{"formula": "Ti2Al0.5In0.5C", "sg": "No. 194", "case": "statistically disordered mixed crystal", "xc": "DFT (r2SCAN)", "volume [Å³/atom]": 14.4}
{"formula": "C0.931Si0.069", "sg": "Fd-3m", "case": "random alloy", "xc": "DFT (r2SCAN)", "volume [Å³/atom]": 6.3}
{"formula": "cubic cobalt disulfide", "sg": "No. 205", "xc": "DFT (r2SCAN)", "volume [Å³/atom]": 14.1, "experiment": "volume = 14.16 Å³/atom (295 K, diffraction)"}
{"formula": "monoclinic Sb3O4F", "sg": "No. 14", "xc": "DFT (r2SCAN)", "volume [Å³/atom]": 17.4}